Compound  Symmetry  System  Theory  Remark  Result  experiment
K2TaSCl5  I4mm  on the lattice of Rb2TaSCl5  HSE06+BSE  -  exciton binding energy (lowest direct state) 1.920 eV; first bright exciton energy E_X 2.302 eV  -
θ-aluminium oxide  -  -  HSE06+BSE  -  exciton binding energy (lowest direct state) 0.535 eV; first bright exciton energy E_X 6.320 eV; refractive index n at 589 nm with electron-hole interaction 1.766  Al2O3 (R-3c): exciton binding = 0.13 eV (from a model of the critical points, by vacuum ultraviolet spectroscopy); Al2O3 (phase not stated): refractive index = 1.76 (mean index)
scheelite-type calcium molybdate  -  +3% biaxial strain in the (110) plane, other dimensions held  HSE06+BSE  -  exciton binding energy (lowest direct state) 1.494 eV; first bright exciton energy E_X 3.744 eV; refractive index n at 589 nm with electron-hole interaction 2.071  unstrained CaMoO4 (powellite, tetragonal, I41/a): refractive index = 1.974 (at 589 nm)
CaSiTeO6  P312  -  HSE06+BSE  -  exciton binding energy (lowest direct state) 1.557 eV; first bright exciton energy E_X 4.452 eV; refractive index n at 589 nm with electron-hole interaction 1.858  -
lanthanum yttrium oxide  P-3m1  +1% uniaxial strain along [0001]  HSE06+BSE  doubtful  exciton binding energy (lowest direct state) 0.509 eV; refractive index n at 589 nm with electron-hole interaction 2.155  -
WRb3O3F3  R3  -  HSE06+BSE  -  exciton binding energy (lowest direct state) 3.279 eV; first bright exciton energy E_X 4.294 eV; refractive index n at 589 nm with electron-hole interaction 1.679  -
alpha-quartz germanium oxide  -  -  G0W0+BSE  -  exciton binding energy (lowest direct state) 0.751 eV; first bright exciton energy E_X 5.818 eV; refractive index n at 589 nm with electron-hole interaction 1.754  refractive index = 1.735 (quartz)
MgKN3O6  R3  -  HSE06+BSE  -  exciton binding energy (lowest direct state) 3.686 eV; first bright exciton energy E_X 3.337 eV  -